Computed values

formula	symmetry	experiment	theory	result
Ag2CoP2O7	C2/c, No. 15	-	PBE+U	formation energy -1.92 eV/atom
cubic CaTiO3	Pm-3m	CaTiO3 (Pnma): shear modulus = 106 GPa (ultrasonic interferometry)	PW91	shear modulus (Hill average) 104.5 GPa; Young's modulus (Hill average) 261.9 GPa; elastic constant C11 335.6 GPa; elastic constant C12 97.32 GPa; elastic constant C44 95.73 GPa